{"formula": "Hf2PtNiSn2", "sg": "R3m", "case": "+1.5% biaxial strain in the (0001) plane", "xc": "PBEsol", "energy relative to the unstrained cell [meV/atom]": 7.186, "mean in-plane stress, positive in tension [GPa]": 3.910}
{"formula": "trigonal Ba2SrHf3O9", "sg": "P-3m1", "xc": "PW91", "calculated smallest direct gap [eV]": 3.822}
{"formula": "rhombohedral In6GaSb7", "sg": "R3m", "case": "-0.8% biaxial strain in the (0001) plane", "xc": "r2SCAN", "calculated band gap [eV]": 0.00}
{"formula": "ordered GeSe0.5Te0.5", "case": "2D slab, -2% uniaxial strain in its plane, at right angles to a shortest lattice vector", "xc": "rev-vdW-DF2", "calculated band gap [eV]": 0.57}
{"formula": "rhombohedral ordered AlP0.5Sb0.5", "sg": "R3m", "case": "-1% uniaxial strain along [0001]", "xc": "PBE", "hole mass (harmonic mean over directions) [m_e]": 0.224, "energy relative to the unstrained cell [meV/atom]": 0.909, "uniaxial stress, positive in tension [GPa]": -1.153}
{"formula": "hexagonal WHfS3Te", "sg": "P-6m2", "xc": "PBE+D3(BJ)", "calculated band gap [eV]": 0.00}
{"formula": "Sn5C4Ge", "sg": "R3m", "xc": "PBEsol", "formation energy [eV/atom]": 0.76}
{"formula": "VWC2", "sg": "P-6m2", "xc": "PBE", "volume [Å³/atom]": 11.5}
{"formula": "orthorhombic Hf4C3N", "sg": "Cmmm", "case": "+3% uniaxial strain along [100]", "xc": "PBEsol", "lattice constant a [Å]": 6.672, "lattice constant b [Å]": 9.116, "lattice constant c [Å]": 3.215, "density [g/cm³]": 12.97, "mean distance to the nearest neighbour [Å]": 2.278, "shortest distance from Hf to its first shell of neighbours [Å]": 2.275}
{"formula": "orthorhombic KGeVO4", "sg": "Pna21", "xc": "PBE+U", "magnetic moment [μB/atom]": 0.29}
{"formula": "trigonal ScGa2N3", "sg": "P3m1", "case": "on the lattice of ScIn2N3", "xc": "PBEsol", "lowest optical phonon at the zone centre (negative if imaginary) [cm⁻¹]": 104.3}
{"formula": "trigonal Nb2SnO6", "sg": "P-3m1", "case": "at 4 GPa", "xc": "PET-MAD-S 1.6 (machine-learned potential)", "volume [Å³/atom]": 11.1, "experiment": "Nb2SnO6 (C2/c) at ambient pressure: volume 12.87 Å³/atom (diffraction)"}